scheelite-type YAsO4 [I41/a], temperature: 300 by Boltzmann equation in r2SCAN => mean lattice thermal conductivity in r2SCAN at 300 K 11.6 W/(m K), lattice thermal conductivity in its worst direction at 300 K by the Boltzmann equation in r2SCAN 8.85 W/(m K), ratio of the best direction's lattice thermal conductivity to the worst's at 300 K by the Boltzmann equation in r2SCAN 1.47, mean width of the phonons, as a share of their frequency, at 300 K by the Boltzmann equation in r2SCAN 1.1 %, share of the lattice thermal conductivity that is tunnelling between modes at 300 K by the Boltzmann equation in r2SCAN 3 %
triclinic Sb$_{3}$AsO$_{6}$ [#2] by HSE06 hybrid DFT => calculated least direct gap 3.33 eV
monoclinic Bi$_{2}$AuGeSe$_{5}$ [#10] by r2SCAN meta-GGA => electronic permittivity 18.72
α-sodium antimony disulfide by G0W0 with spin-orbit coupling => calculated band gap 1.73 eV [experimental value: optical gap 1.73 eV (at room temperature, by diffuse reflectance, on a powder)]
TlY2O2 [I4/mmm] by r2SCAN, for the best-conducting or the mean polarisation => energy of the lowest plasmon for the best-conducting or the mean polarisation 2.31 eV
LaTaF8 [P-4] by r2SCAN meta-GGA => electronic permittivity by r2SCAN 2.79
Rb2NaInO3 [Cmme] by a calculation of effective masses (r2SCAN on HSE06's structure, without spin-orbit coupling) => mean hole mass in r2SCAN 4.63 mₑ, density-of-states mass of the electrons 0.35 mₑ, electron mass in the lightest direction 0.34 mₑ, electron mass in the heaviest direction 0.37 mₑ, electrons' distance to the next band at their edge 2.86 eV, density-of-states mass of the holes 6.53 mₑ
RhTeBr [C2/m] by r2SCAN+rVV10 => magnetic moment 0.00 μB/atom
Ge4TeSe3 [P3m1] by r2SCAN+D4, averaged at 300 K => mean hole mass 0.61 mₑ
hexagonal Tl$_{3}$PO$_{4}$ (thallium(I) phosphate) [#173] by r2SCAN meta-GGA => static dielectric constant 13.0
orthorhombic K$_{4}$CaZnTe$_{4}$ [#23] by an independent-particle absorption spectrum (r2SCAN, shifted to HSE06's gap) => birefringence at 589 nm 0.081, refractive index at 589 nm 2.25, calculated height of the onset of absorption above the band gap 0.15 eV
tetragonal MoMnRuRh [#99] by r2SCAN meta-GGA => largest atomic moment 3.71 μB, magnetisation 0.00 T, size of the spin polarisation at Fermi level 0.0 %, lead of parallel spins over the best other order -126 meV per magnetic atom
orthorhombic KSi$_{2}$N$_{3}$ [#36] by HSE06 hybrid DFT => volume 11.2 Å³/atom
orthorhombic Tl$_{2}$Ag$_{2}$SiS$_{4}$ [#72] by r2SCAN meta-GGA => calculated band gap 1.85 eV
tetragonal Ba$_{2}$PtO [#140] by PET-MAD, harmonic (on a structure that the potential relaxed and DFT didn't) => lowest optical phonon at Γ (negative if imaginary) by a learned potential -48 cm⁻¹, highest phonon at Γ without the LO shift by a learned potential 419 cm⁻¹, lowest phonon among the waves that double the cell (negative if imaginary) by a learned potential -46 cm⁻¹, most imaginary phonon (negative, or 0 if there is none) by a learned potential -50 cm⁻¹, top of the phonon spectrum by a learned potential 420 cm⁻¹
tetragonal BaBe$_{2}$N$_{2}$ [#140], temperature: 300 by Boltzmann equation in PET-MAD (on a structure that the potential relaxed and DFT didn't) => free path beyond which half of the heat is carried at 300 K by the Boltzmann equation in a learned potential 14.4 nm